DFT results

r2SCAN+rVV10 predicts that SnNaAs (space group P6₃mc) has a computed Eg of 0.49 eV. In experiments on it, the band gap is 0.65 eV (powder, diffuse reflectance).

r2SCANh gives HgMgF₃ (space group R3̄m) a computed Eg of 2.82 eV.

an optimally tuned hybrid with spin-orbit coupling gives Cs₃SbS₃ (space group P2₁3) a computed Eg of 4.49 eV.

HSE06 gives MoNbO₅Br (space group Cm) a computed Eg of 2.53 eV.